DFT results

compound; symmetry; system; functional; remark; result; measured
C5 Mo1 Ta2 W2; No. 5; under 8 GPa pressure; PBEsol; -; V/N 10.4 A^3/atom; -
Fe1 Pd2 Pt3; No. 47; -; WC; -; max. atomic spin moment ms 3.173 μB; -
Ni3 Ru3 Ti1 W1; No. 25; -; PET-OMat-S (machine-learned potential); -; lowest zone-centre optic mode frequency (negative when imaginary) 114.5 cm⁻¹; -
ordered Sn0.5Ge0.5O2; No. 88; -; r2SCAN; -; V/N 10.3 A^3/atom; -
Co1 O3 Tl4; No. 15; -; PBE+U; -; net spin moment 0.00 μB/atom; -
hexagonal close-packed nickel; -; -; r2SCAN; -; net spin moment 0.67 μB/atom; Ni (Fm-3m): saturation moment per atom 0.606 μB (at absolute zero)
Bi1 Sb3 Te6; No. 160; under biaxial strain of -0.75% in the (0001) plane; PET-OMat-S+D3(BJ) (machine-learned potential); -; V/N 32.3 A^3/atom; -
WMo; Cmmm; -; r2SCAN; doubtful; Fermi-surface average of vF 8.391 10⁵ m/s; -
ordered Ga0.875Al0.125P; No. 156; under biaxial strain of -1% in the (0001) plane; PBEsol; -; calculated minimum vertical band gap 1.514 eV; -
C1 Mo1 N1 Ti1; No. 156; -; PET-MAD-S 1.6 (machine-learned potential); -; V/N 9.9 A^3/atom; -
MgGeN2 (magnesium germanium nitride); No. 156; +1.6% [0001] uniaxial strain, lateral dimensions fixed; r2SCAN+D3(BJ); -; calculated band gap 0.58 eV; MgGeN2 (Pna21): band gap 4.28 eV (film, optical transmittance)
C3 Mo2 V1; No. 187; -; SevenNet-l3i5 (machine-learned potential); -; "Hill shear modulus 159.6 GPa; Hill-averaged Young's modulus 415.3 GPa; single-crystal elastic constant C11 537.1 GPa; single-crystal elastic constant C12 270.2 GPa; single-crystal elastic constant C13 184.1 GPa; single-crystal elastic constant C33 801.8 GPa"; -
La1 Pt2 Si2; No. 129; under +3.6% shear between [001] and [110]; PET-MAD-S 1.6 (machine-learned potential); -; "strain energy 4.584 meV atom⁻¹; σ_shear 2.216 GPa"; -
Hf1 O8 Si3; No. 3; under biaxial strain of +0.75% in the (001) plane; PBE; -; calculated band gap 4.66 eV; -
InGaSe2Te; R3m; -; PBE+D3(BJ); doubtful; DOS within ~0.2 eV of EF 0.263 states/eV per atom; -
ZnS (zinc monosulfide); No. 225; under 12 GPa pressure; PBE; doubtful; DOS within ~0.2 eV of EF 0.093 states/eV per atom; -
TlAsI4; Cmmm; -; PBE; -; CBM effective mass 0.24 m₀; -
ordered PbHf0.5Ti0.5O3; No. 225; -; PBEsol; -; enthalpy of formation -2.44 eV atom⁻¹; -
Hf1 S2 Se2 Sn1; -; atomically thin sheet; HSE06; doubtful; ionization energy 6.31 eV; -
Mg3PbS4; Pm-3m; -; PBE; -; enthalpy of formation -1.05 eV atom⁻¹; -
Cs1 Mn2 P2; No. 139; under biaxial strain of +1.6% in the (001) plane; LDA; -; net spin moment 0.72 μB/atom; -
O9 Re1 W2; No. 164; uniaxially strained by -1% along [11-20]; LDA; -; "DOS within ~0.4 eV of EF 0.137 states/eV per atom; strain energy 1.003 meV atom⁻¹; uniaxial stress σ (positive in tension) -2.240 GPa"; -
AlCl3 (aluminium trichloride); -; atomically thin sheet, biaxial strain ε∥ = +2%; PET-OMat-S (machine-learned potential); -; "strain energy 5.020 meV atom⁻¹; average in-plane stress (tensile positive) 0.984 N/m"; -
Sn2GeSi; Pmm2; -; LDA; -; longest Si bond length in the first coordination shell 2.579 Å; -
S2 Se2 V1 W1; -; atomically thin sheet; PBEsol; -; "mean distance to the closest neighbouring atom 2.391 Å; thickness d from the bottommost to the topmost atom 3.146 Å; lattice parameter along the a axis 3.212 Å; b lattice parameter 5.582 Å; ⟨d⟩ from the V site to its 6 NNs 2.408 Å"; -
hexagonal lanthanum oxysulphide; -; -; r2SCAN; -; hole effective mass (harmonic mean over directions) 1.583 m₀; -
Au2 Pb1 Sb2; No. 63; -; PBE; -; V/N 32.1 A^3/atom; -
NaGaS2; P-6m2; -; HSE03; -; calculated band gap 0.00 eV; -
PtS2; -; sheet, +4.8% biaxial strain in its plane; LDA; -; lowest zone-centre optic mode frequency (negative when imaginary) 286.2 cm⁻¹; -
ordered Ba0.5Sr0.5TiO3; No. 225; -4.5% [111] uniaxial strain, lateral dimensions fixed; PBEsol; -; "mean distance to the closest neighbouring atom 2.095 Å; smallest first-neighbour distance of strontium 2.705 Å; longest Sr bond length in the first coordination shell 2.788 Å"; -
thortveitite-type dizinc pyrophosphate; -; -; PBE; -; V/N 11.3 A^3/atom; Zn2P2O7 (C2/c): volume 10.96 Å³/atom (diffraction)
Al1 Co1 Mn1 Ni1; No. 99; under +2.25% shear between [110] and [001]; SevenNet-l3i5 (machine-learned potential); -; "strain energy 1.643 meV atom⁻¹; σ_shear 2.008 GPa"; -